Computed values

Crystal	Space group	System	Theory	Remark	Result	measured
pyroxene-type FeGeO<sub>3</sub>	-	-	Meep, on r²SCAN+U with the gap of HSE06	-	ER of the wire-grid polarizer (WGP) at 248 nm 5.3 dB; wire-grid transmission for the passed polarisation at 248 nm 80 %	-
HoGeSi	Cmcm	-	DFT-r2SCAN	-	energy width of the hyperbolic regime 0.00 eV; CIE 1976 a,b chroma 3; lightness in CIE L*a*b* colour space 75.8; a* (redness/greenness) 3; colour coordinate b* 1; smallest eigenvalue of the plasma frequency tensor 2.99 eV	-
CdNi<sub>2</sub>TeO<sub>6</sub>	R3	gap: HSE06, wavelength: 589, thickness: 500	r²SCAN+U	-	calculated Kane energy parameter of the lowest vertical band-to-band transition 0.30 eV	-
TlIn<sub>5</sub>S<sub>8</sub>	Cm	-	HSE06 with spin-orbit coupling where it matters, averaged at 300 K, over all directions	-	direction-averaged hole mass from HSE06 1.38 m0	-
Ag<sub>2</sub>Se	P2<sub>1</sub>2<sub>1</sub>2<sub>1</sub>	-	DFT-r2SCAN	-	formation energy -0.13 eV/atom	formation enthalpy = -38 kJ/mol, or -0.131 eV/atom (298 K)
NdBrF<sub>2</sub>	P2<sub>1</sub>/m	(001)-oriented surface	r²SCAN+rVV10	4f levels left out	ionization potential 7.86 eV	-
TmMg3Au2	P-62m	-	DFT-r2SCAN	4f moments left out	net spin moment 0.00 Bohr magnetons per atom	-
Ta<sub>2</sub>AsO<sub>6</sub>F	Imma	-	DFT-HSE06	-	calculated bandgap 2.99 eV	-
HfNb<sub>2</sub>C<sub>2</sub>	R-3m	-	DFT-r2SCAN	-	volume per atom 13.5 Å^3/atom	-
AlB2-type YB2	P6/mmm	-	DFT-r2SCAN	-	smallest eigenvalue of the plasma frequency tensor 4.80 eV; intermediate principal plasma energy normalized to the largest 1; total solar absorptance of a smooth, flat surface 54 %; visible light transmittance of a film 10 nm thick 48 %; plasmonic figure of merit −ε′/ε″ at 633 nm 0.00; reflectance (633 nm) 36 %	-
Sr9Pb3O2	P-3m1	-	DFT-r2SCAN	-	mass density 5.51 g cm⁻³; energy above the convex hull of competing phases 46 meV/atom; cohesive energy (E<sub>coh</sub>) 3.46 eV/atom	-
Cs<sub>3</sub>IO<sub>5</sub>	P4/nmm	-	r²SCANh	without LO-TO splitting	highest optical phonon frequency at Γ 803 1/cm	-
Zr<sub>2</sub>PTe	R3m	(01-18)-oriented surface	DFT-r2SCAN	-	surface energy per unit area 0.87 J/m2	-
BaNbS<sub>3</sub>	P6<sub>3</sub>/mmc	-	G0W0 from r²SCAN	-	Fermi-level band narrowing in r2SCAN-based single-shot GW -5 %; occupied quasiparticle bandwidth from one-shot GW on r2SCAN 6.62 eV; Z(E<sub>F</sub>) from r2SCAN-based G0W0 0.619	-
Sc<sub>3</sub>Rh<sub>4</sub>Al	R-3m	-	DFT-r2SCAN	-	mass density 7.60 g cm⁻³; energy above the convex hull of competing phases 21 meV/atom; cohesive energy (E<sub>coh</sub>) 5.78 eV/atom; Fermi-level density of states 0.18 per eV per atom	-
HfZr3BN3	Pm-3m	-	DFT-r2SCAN	-	mass density 8.40 g cm⁻³; energy above the convex hull of competing phases 46 meV/atom; cohesive energy (E<sub>coh</sub>) 7.15 eV/atom; Fermi-level density of states 0.29 per eV per atom	-
Sr<sub>3</sub>Al<sub>2</sub>As<sub>4</sub>	C2/c	-	DD-r²SCANH with spin-orbit coupling	-	energy by which the lowest direct gap exceeds the band gap with the DD-r2SCANH functional 0.00 eV	-
Mg3SeS2	P-3m1	-	DFT-HSE06	-	calculated bandgap 2.95 eV	-
TlTeI<sub>3</sub>	P2<sub>1</sub>/c	wavelength: 355, thickness: 2000, diameter: 50, bias: 3, gap: HSE06, bands: semilocal	AMSET (on r²SCAN's bands)	-	photodiode electron mobility μ<sub>n</sub> 5.3 cm2/V·s; mobility μ<sub>p</sub> of holes in the photodiode material 2.8 cm2/V·s	-
HfAu<sub>2</sub>Zn	Fm-3m	-	DFT-r2SCAN	-	formation energy -0.46 eV/atom	-
Y<sub>2</sub>AsS	R-3m	-	DFT-r2SCAN	-	bulk modulus B<sub>0</sub> 88 GPa	-
Cu<sub>3</sub>Be	P4/mmm	-	r²SCAN, for the best-conducting or the mean polarisation	above a zero of ε1 at 3.92 eV that is too damped to count	ħω_p of the lowest plasmon (most conductive polarisation or polarisation average) 14.57 eV	-
TaON	C2/m	-	DFT-HSE06	-	calculated bandgap 3.42 eV	optical gap = 2.15 eV (roughly, at an unstated temperature)
Cu2CdGeSe2S2	C2	-	DFT-r2SCAN	-	r2SCAN λ<sub>ep</sub> at a hole doping of 0.1 h⁺/atom 0.28; r2SCAN ω<sub>ln</sub> for hole doping of 0.1 per atom 12.5 meV; r2SCAN superconducting transition temperature from anisotropic theory with 0.1 holes per atom 0.0 K; SC transition temperature (r2SCAN, hole-doped, 0.1 h⁺/atom) 0.0 K	-
K<sub>6</sub>Mn<sub>3</sub>Br<sub>14</sub>	P3	-	r²SCAN+rVV10	-	mass density 3.33 g cm⁻³; energy above the convex hull of competing phases 32 meV/atom; cohesive energy (E<sub>coh</sub>) 3.11 eV/atom	-
Fe<sub>4</sub>AlGe	C2/m	(001)-oriented surface	DFT-r2SCAN	-	surface energy per unit area 1.62 J/m2	-
CaV<sub>2</sub>(PO<sub>4</sub>)<sub>2</sub>F<sub>2</sub>	C2	-	r²SCAN+U	-	formation energy -2.89 eV/atom	-
Zr<sub>4</sub>CN<sub>3</sub>	R-3m	-	phonons alone in r²SCAN, at 300 K	-	conduction-electron mean free path at 300 K calculated with r2SCAN plus any correction for spin-orbit interaction 5.9 nm; resistivity due to phonon scattering at 300 K, calculated with the r2SCAN functional and any correction for spin-orbit interaction 16.95 μΩ·cm	-
Cu<sub>2</sub>GaBS<sub>4</sub>	I-4	temperature: 300, mass of: B, mass: 69.7	Boltzmann equation in the hybrid HSE06, with B's mass set to 69.7	-	average lattice thermal conductivity at 300 K from the Boltzmann transport equation (HSE06, mass of one element changed) 6.15 W m⁻¹ K⁻¹; maximum directional κ<sub>lat</sub> at T = 300 K from the phonon BTE with HSE06 force constants and an artificial mass for one element 6.57 W m⁻¹ K⁻¹; phonon thermal conductivity κ<sub>ph</sub> in the lowest-κ direction at 300 K, from the Boltzmann equation with the HSE06 hybrid functional and a modified mass for one element 5.94 W m⁻¹ K⁻¹; lattice thermal conductivity anisotropy ratio κ<sub>max</sub>/κ<sub>min</sub> at 300 K (BTE, HSE06, one element's mass changed) 1.11; isotopically pure κ<sub>lat</sub> at 300 K (orientational average, phonon BTE, HSE06, mass substitution on one element) 6.20 W m⁻¹ K⁻¹; mean relative phonon linewidth at 300 K (BTE, HSE06, one element's mass changed) 2.72 %	-
Cd3Se2S	Cmc21	-	perturbation theory (r²SCAN)	-	ion-clamped dielectric constant passed to AMSET 6.0	-
NaNdW2O8	I-4	-	DD-r²SCANH	4f levels left out	energy by which the lowest direct gap exceeds the band gap with the DD-r2SCANH functional 0.07 eV	-
La<sub>4</sub>Cu<sub>2</sub>O	C2/m	-	r²SCAN+rVV10	the magnetic order is undecided	maximum atomic magnetic moment μ<sub>max</sub> 0.05 μ_B; magnetization 0.03 T; abs(P(E<sub>F</sub>)) 17 %	-